[DFT-PBE] Li2CuAlAs2 [R3m], (11-20) surface, 8.3 Å film: ionization potential = 3.8 eV
[PBE+D3(BJ)] LiCH3S3 [Pna2_1, orthorhombic], neutral hydrogen-site vacancy (site 3 of 3), 64-atom supercell: mean outward shift of the defect site's first shell of neighbours = 1.068 Å, largest shift of a host atom = 1.100 Å
[MACE-MPA-0 (machine-learned potential)] HfNbZrTiO8 [Pm]: bulk modulus = 137 GPa
[DFT-PBEsol] Pb2SSe [R-3m, rhombohedral], (10-10)-oriented surface, 4.9 Å thick film: electron affinity = 3.6 eV
[r2SCAN+rVV10] Bi4GeSnTe8 [C2/m, monoclinic], sheet, layer count 1: ionization potential = 5.2 eV
[DFT-PBE] anatase hafnium(IV) oxide, (110)-oriented surface, 4.2 Å thick film: ionization potential = 5.3 eV
[DFT-PBE] AlGa2InSb4 [Pm, monoclinic], mercury replacing indium, site fraction 1/4: computed gap between filled and empty levels = 0.000 eV
[PBE+D3] In2Ga4AsN5 [Cm]: formation energy = -0.2 eV/atom
[DFT-PBE] GaNbC2 [P63mc], (10-10) surface, 8.9 Å film: mean distance to the nearest neighbour = 1.978 Å, distance between the film's outermost nuclei = 8.177 Å, shortest distance between two atoms = 1.903 Å
[SCAN] Cu4Zn [I4/m, tetragonal]: density of states within about 0.4 eV of the Fermi level = 0.274 states/eV per atom
[DFT-PBE] In2AlN3 [Imm2], (010) surface, 5.1 Å film: ionization potential = 4.7 eV
[DFT-PBE] C2NbTa [R-3m, rhombohedral]: density of states within about 0.2 eV of the Fermi level = 0.345 states/eV per atom, mean Fermi velocity = 7.493 10⁵ m/s
[PBEsol+D3(BJ)] Ag4SeTe [Pc, monoclinic], (010)-oriented surface, 4.3 Å thick film: ionization potential = 5.1 eV
[DFT-PBEsol] D03 Fe3Ga, (110)-oriented surface, 6.0 Å thick film: density of states within about 0.2 eV of the Fermi level = 0.931 states/eV per atom, spin polarisation near the Fermi level = -46.64 %, largest spin moment on one atom = 2.425 μB
[SCAN] GeSe2Sn [P2_1/m, monoclinic], sheet, 2L: electron affinity = 4.0 eV
[HSE03] GaO4ScZn [R3m, rhombohedral], (11-20)-oriented surface, 6.5 Å thick film: computed band gap = 4.1 eV
[DFT-PBEsol] GaInO3 [R-3, rhombohedral], (0001)-oriented surface, 18.8 Å thick film: electron affinity = 4.5 eV
[PBE+D3(BJ)] Mo2S7SeW2 [P3m1, trigonal]: lattice constant a = 3.165 Å, lattice constant c = 24.36 Å
[PET-MAD-S 1.6 (machine-learned potential)] cubic perovskite rubidium trifluorozincate: volume = 14 Å³/atom [experiment: RbZnF3 (P63/mmc): volume = 14.50 Å³/atom (diffraction)]
[DFT-PBEsol] rutile germanium(IV) oxide: lattice constant a = 4.428 Å, lattice constant c = 2.884 Å [experiment: a = 4.39, c = 2.86 Å (rutile)]
[PBE+D3(BJ)] GaInS2 [P-3m1, trigonal], neutral native indium interstitial, +0.75% biaxial strain in the (0001) plane, 32-atom supercell: largest shift of a host atom = 0.275 Å
[PET-OMat-S (machine-learned potential)] CSSiZn [R3m, rhombohedral] (remark: without LO-TO splitting): highest zone-center phonon = 666 cm-1
[DFT-PBEsol] zincblende copper monochloride: lattice constant a = 5.311 Å, density = 4.388 g/cm³, mean distance to the nearest neighbour = 2.300 Å, shortest distance between two atoms = 2.300 Å [experiment: a = 5.416 Å (nantokite), density = 4.19 g/cm³]
[DFT-r2SCAN] Hf2IrPtSi2 [Pmc2_1, orthorhombic], neutral native silicon interstitial, 24-atom supercell: largest shift of a host atom = 0.414 Å
[DFT (LDA)] CoFeReTi [P4mm, tetragonal], hafnium replacing titanium, x_Hf = 12.5%: lattice constant a = 2.967 Å, lattice constant c = 5.629 Å, mean distance from the doped site to its 14 nearest neighbours = 2.770 Å, change in volume per atom = 1.221 %
[DFT-PBEsol] GeN8Si5 [Pm, monoclinic], neutral nitrogen-site vacancy (site 5 of 8), 28-atom supercell: mean outward shift of the defect site's first shell of neighbours = -0.089 Å, largest shift of a host atom = 0.175 Å
[DFT-PBE] monoclinic AlGaO3, nitrogen replacing oxygen (next to 3 Al and 1 Ga), x_N = 8.33%: lattice constant a = 12.28 Å, lattice constant b = 3.005 Å, lattice constant c = 5.808 Å, mean distance from the doped site to its 4 nearest neighbours = 2.019 Å, change in volume per atom = 1.499 %
[DFT-PBE] N2RuZr [R-3m, rhombohedral]: volume = 11 Å³/atom
[PW91] Al2GaInO6 [R3, rhombohedral], neutral oxygen-site vacancy (4-fold site), 40-atom supercell: computed widest gap near the Fermi level = 2.134 eV, computed gap between filled and empty levels = 2.134 eV
[DFT-HSE06] hexagonal trisodium antimonide, (0001)-oriented surface, 14.2 Å thick film: ionization potential = 3.2 eV [experiment: Na3Sb (P63/mmc): ionisation energy = 3.1 eV (film, effective photoemission threshold of photocathode)]
[DFT-PBEsol] SSeSn [I4_1md, tetragonal], neutral hydrogen interstitial, 24-atom supercell: largest shift of a host atom = 0.176 Å
[DFT-HSE06] Ge3Sn [P-3m1, trigonal], (10-10)-oriented surface, 7.2 Å slab, dangling bonds saturated with H: computed smallest direct gap = 1.328 eV